Computed values

BaIPb (R-3m, No. 166), under uniaxial strain of +2% in the [11-20] direction by rVV10 (remark: without LO-TO splitting) → highest-frequency Γ mode without LO–TO splitting 112 cm^-1
ordered Cs1.5Li1.5Sb (R-3m, No. 166) by DFT-LDA (remark: without LO-TO splitting) → highest-frequency Γ mode without LO–TO splitting 466 cm^-1
FeGa12Ru3 (Amm2, No. 38), (001)-plane biaxial strain: +1.2% by PET-MAD-S 1.6 (machine-learned potential) (remark: without LO-TO splitting) → highest-frequency Γ mode without LO–TO splitting 315 cm^-1
N6NbTi4Zr (P3m1, No. 156) by PET-OMAD-S (machine-learned potential) (remark: without LO-TO splitting) → highest-frequency Γ mode without LO–TO splitting 611 cm^-1
2H-S2Ta (P6_3/mmc, No. 194), under uniaxial strain of +3% in the [11-20] direction by rev-vdW-DF2 (remark: without LO-TO splitting) → highest-frequency Γ mode without LO–TO splitting 392 cm^-1 [observed: unstrained S2Ta (2H, P63/mmc): highest zone-centre phonon 404 cm⁻¹ (single crystal, 300 K, Raman spectroscopy)]
Pb4Se2Te3Zn (R3m, No. 160) by MACE-MPA-0 (machine-learned potential) (remark: without LO-TO splitting) → highest-frequency Γ mode without LO–TO splitting 151 cm^-1
ordered In0.5Al0.5Bi (Pmmn, No. 59) by MACE-MPA-0 (machine-learned potential) (remark: without LO-TO splitting) → highest-frequency Γ mode without LO–TO splitting 180 cm^-1
Cd2Zn5S4Se3 (R3m) by Stillinger-Weber (force field) (remark: without LO-TO splitting) → highest-frequency Γ mode without LO–TO splitting 450 cm^-1
IrSiGe (Pmn21) by HSE06 hybrid DFT (remark: without LO-TO splitting) → highest-frequency Γ mode without LO–TO splitting 456 cm^-1
Sc2AuGa3 (P3m1) by DFT (PBEsol) (remark: without LO-TO splitting) → highest-frequency Γ mode without LO–TO splitting 248 cm^-1
Cr5Ti (C2/m, No. 12), -2.4% biaxial strain parallel to (010), zero out-of-plane strain by HSE06 hybrid DFT (remark: without LO-TO splitting) → highest-frequency Γ mode without LO–TO splitting 407 cm^-1
WTe3Se8 (R-3m), at 4 GPa by rVV10 (remark: without LO-TO splitting) → highest-frequency Γ mode without LO–TO splitting 207 cm^-1
S2Se4Sn3 (P3m1, No. 156), under uniaxial strain of +1% in the [0001] direction by HSE06+D3(BJ) (remark: without LO-TO splitting) → highest-frequency Γ mode without LO–TO splitting 339 cm^-1
L12 NbRh3, (110)-plane biaxial strain: -3% by DFT (PBEsol) (remark: without LO-TO splitting) → highest-frequency Γ mode without LO–TO splitting 269 cm^-1
Cs2SrCaBr6 (Fm-3m) by BEEF-vdW (remark: without LO-TO splitting) → highest-frequency Γ mode without LO–TO splitting 182 cm^-1
Ag3Co4Ti (I4/mmm, No. 139) by EAM (force field) (remark: without LO-TO splitting) → highest-frequency Γ mode without LO–TO splitting 279 cm^-1